Simulation summary

La5N4F in Immm / r2SCAN meta-GGA / shear modulus G 60.9 GPa / elastic modulus (E) 155 GPa / lateral contraction ratio ν 0.28 / mass density 6.94 g/cm3 / K 116 GPa / universal elastic anisotropy index 0.10
hexagonal Ca3CuGa3Si2 in P-62m / r2SCAN meta-GGA / shear modulus G 46.2 GPa / elastic modulus (E) 112 GPa / lateral contraction ratio ν 0.21 / mass density 4.21 g/cm3 / K 63.8 GPa / universal elastic anisotropy index 0.33
trigonal PtSeS in P3m1 / r2SCAN+rVV10 / shear modulus G 33.5 GPa / elastic modulus (E) 81.8 GPa / lateral contraction ratio ν 0.22 / mass density 8.55 g/cm3 / K 25.0 GPa / universal elastic anisotropy index 6.4
cubic Ti3Rh4Al8 in Fm-3m / r2SCAN meta-GGA / shear modulus G 98.6 GPa / elastic modulus (E) 245 GPa / lateral contraction ratio ν 0.24 / mass density 5.79 g/cm3 / K 160 GPa / universal elastic anisotropy index 0.14
Ba2P7I in P21/m / r2SCAN+rVV10 / shear modulus G 18.9 GPa / elastic modulus (E) 47.7 GPa / lateral contraction ratio ν 0.26 / mass density 3.87 g/cm3 / K 32.6 GPa / universal elastic anisotropy index 0.36
orthorhombic La2ThS5 in Pnma / r2SCAN meta-GGA / shear modulus G 38.4 GPa / elastic modulus (E) 97.8 GPa / lateral contraction ratio ν 0.27 / mass density 5.70 g/cm3 / K 70.3 GPa / universal elastic anisotropy index 0.13
ZrTi2N4 in Cmcm / r2SCAN meta-GGA / shear modulus G 167 GPa / elastic modulus (E) 413 GPa / lateral contraction ratio ν 0.23 / mass density 5.56 g/cm3 / K 258 GPa / universal elastic anisotropy index 0.29
hexagonal YAgO2 in P63/mmc / r2SCAN meta-GGA / shear modulus G 30.5 GPa / elastic modulus (E) 84.2 GPa / lateral contraction ratio ν 0.38 / mass density 5.76 g/cm3 / K 113 GPa / universal elastic anisotropy index 6.2
monoclinic C3H6ClNO in P21/c / r2SCAN+rVV10 / shear modulus G 6.2 GPa / elastic modulus (E) 16.3 GPa / lateral contraction ratio ν 0.32 / mass density 1.52 g/cm3 / K 14.5 GPa / universal elastic anisotropy index 1.2
tetragonal TaNb4Mo3 in P4/mmm / r2SCAN meta-GGA / shear modulus G 63.9 GPa / elastic modulus (E) 174 GPa / lateral contraction ratio ν 0.36 / mass density 10.3 g/cm3 / K 213 GPa / universal elastic anisotropy index 0.90
LaAu2Al4Si in P4/nmm / r2SCAN meta-GGA / shear modulus G 60.4 GPa / elastic modulus (E) 153 GPa / lateral contraction ratio ν 0.27 / mass density 7.24 g/cm3 / K 109 GPa / universal elastic anisotropy index 0.22
monoclinic Bi2CoMnO6 in C2/c / r2SCAN+U / shear modulus G 63.9 GPa / elastic modulus (E) 165 GPa / lateral contraction ratio ν 0.29 / mass density 8.74 g/cm3 / K 128 GPa / universal elastic anisotropy index 0.18
tetragonal Ca4YMg5 in P4/mmm / r2SCAN meta-GGA / shear modulus G 18.0 GPa / elastic modulus (E) 44.8 GPa / lateral contraction ratio ν 0.24 / mass density 2.01 g/cm3 / K 29.2 GPa / universal elastic anisotropy index 2.8
Ba5Ag in C2/m / r2SCAN meta-GGA / shear modulus G 6.7 GPa / elastic modulus (E) 16.6 GPa / lateral contraction ratio ν 0.24 / mass density 3.97 g/cm3 / K 10.6 GPa / universal elastic anisotropy index 0.90
hexagonal LiI / r2SCAN+rVV10 / shear modulus G 5.4 GPa / elastic modulus (E) 14.6 GPa / lateral contraction ratio ν 0.36 / mass density 3.46 g/cm3 / K 17.1 GPa / universal elastic anisotropy index 0.08; vs experiment: LiI (Fm-3m): Poisson's ratio = 0.264 (single crystal, 300 K), density = 4.06 g/cm³ (activated scintillator); LiI (NaCl structure, Fm-3m): shear modulus = 10.89 GPa (polycrystal, 298 K, Voigt-Reuss-Hill average of single-crystal constants, from single-crystal elastic constants), Young's modulus = 27.45 GPa (polycrystal, 298 K, Voigt-Reuss-Hill average of single-crystal constants, from single-crystal elastic constants); LiI (rock salt, Fm-3m): bulk modulus = 18.83 GPa (single crystal, from stiffness constants)
rhombohedral LaScAl4 in R-3m / r2SCAN meta-GGA / shear modulus G 53.1 GPa / elastic modulus (E) 130 GPa / lateral contraction ratio ν 0.22 / mass density 3.96 g/cm3 / K 78.0 GPa / universal elastic anisotropy index 0.27
monoclinic C4H7KO6 in Cc / r2SCAN+rVV10 / shear modulus G 12.1 GPa / elastic modulus (E) 31.9 GPa / lateral contraction ratio ν 0.32 / mass density 1.83 g/cm3 / K 25.9 GPa / universal elastic anisotropy index 2.9
La4Pd12Si in Im-3m / r2SCAN meta-GGA / shear modulus G 26.0 GPa / elastic modulus (E) 72.8 GPa / lateral contraction ratio ν 0.40 / mass density 9.80 g/cm3 / K 124 GPa / universal elastic anisotropy index 0.29
Fe3Co2 in I4/mmm / r2SCAN meta-GGA / shear modulus G 107 GPa / elastic modulus (E) 272 GPa / lateral contraction ratio ν 0.27 / mass density 8.24 g/cm3 / K 196 GPa / universal elastic anisotropy index 0.53
cubic Zr3InB in Pm-3m / r2SCAN meta-GGA / shear modulus G 84.7 GPa / elastic modulus (E) 206 GPa / lateral contraction ratio ν 0.21 / mass density 6.56 g/cm3 / K 119 GPa / universal elastic anisotropy index 0.22
tetragonal Hf3Ni4Sb2As2 in I-42m / r2SCAN meta-GGA / shear modulus G 69.3 GPa / elastic modulus (E) 176 GPa / lateral contraction ratio ν 0.27 / mass density 9.51 g/cm3 / K 126 GPa / universal elastic anisotropy index 0.01
monoclinic Sr3NiC4 in C2/m / r2SCAN meta-GGA / shear modulus G 23.8 GPa / elastic modulus (E) 62.6 GPa / lateral contraction ratio ν 0.32 / mass density 4.25 g/cm3 / K 54.8 GPa / universal elastic anisotropy index 5.6
orthorhombic Y2CoIr2 in Immm / r2SCAN meta-GGA / shear modulus G 42.1 GPa / elastic modulus (E) 115 GPa / lateral contraction ratio ν 0.36 / mass density 10.6 g/cm3 / K 136 GPa / universal elastic anisotropy index 0.83
tetragonal La2Rh3CuP4 in P-4m2 / r2SCAN meta-GGA / shear modulus G 63.6 GPa / elastic modulus (E) 167 GPa / lateral contraction ratio ν 0.31 / mass density 7.56 g/cm3 / K 146 GPa / universal elastic anisotropy index 0.20
monoclinic Ba6RhIn2 in P21/c / r2SCAN meta-GGA / shear modulus G 7.1 GPa / elastic modulus (E) 18.3 GPa / lateral contraction ratio ν 0.29 / mass density 4.58 g/cm3 / K 14.0 GPa / universal elastic anisotropy index 0.89
hexagonal BaIrAl9 in P63/mmc / r2SCAN meta-GGA / shear modulus G 39.4 GPa / elastic modulus (E) 101 GPa / lateral contraction ratio ν 0.29 / mass density 4.56 g/cm3 / K 76.2 GPa / universal elastic anisotropy index 1.1
trigonal IrPdPt in P3m1 / r2SCAN meta-GGA / shear modulus G 102 GPa / elastic modulus (E) 273 GPa / lateral contraction ratio ν 0.33 / mass density 18.5 g/cm3 / K 275 GPa / universal elastic anisotropy index 0.40
monoclinic Ba8PN2 in C2/m / r2SCAN+rVV10 / shear modulus G 2.8 GPa / elastic modulus (E) 7.6 GPa / lateral contraction ratio ν 0.33 / mass density 3.35 g/cm3 / K 7.5 GPa / universal elastic anisotropy index 1.6
monoclinic Fe2P2O7 in P21/c / r2SCAN+U / shear modulus G 53.2 GPa / elastic modulus (E) 136 GPa / lateral contraction ratio ν 0.28 / mass density 3.89 g/cm3 / K 94.1 GPa / universal elastic anisotropy index 1.0
orthorhombic Au3As in Pmmn / r2SCAN meta-GGA / shear modulus G 18.9 GPa / elastic modulus (E) 52.3 GPa / lateral contraction ratio ν 0.38 / mass density 14.1 g/cm3 / K 66.8 GPa / universal elastic anisotropy index 5.9
trigonal Ti10Ge7 in P-31m / r2SCAN meta-GGA / shear modulus G 88.5 GPa / elastic modulus (E) 219 GPa / lateral contraction ratio ν 0.24 / mass density 6.05 g/cm3 / K 139 GPa / universal elastic anisotropy index 0.29
rhombohedral Y3ZrAl8 in R3m / r2SCAN meta-GGA / shear modulus G 77.7 GPa / elastic modulus (E) 182 GPa / lateral contraction ratio ν 0.17 / mass density 4.07 g/cm3 / K 93.4 GPa / universal elastic anisotropy index 0.04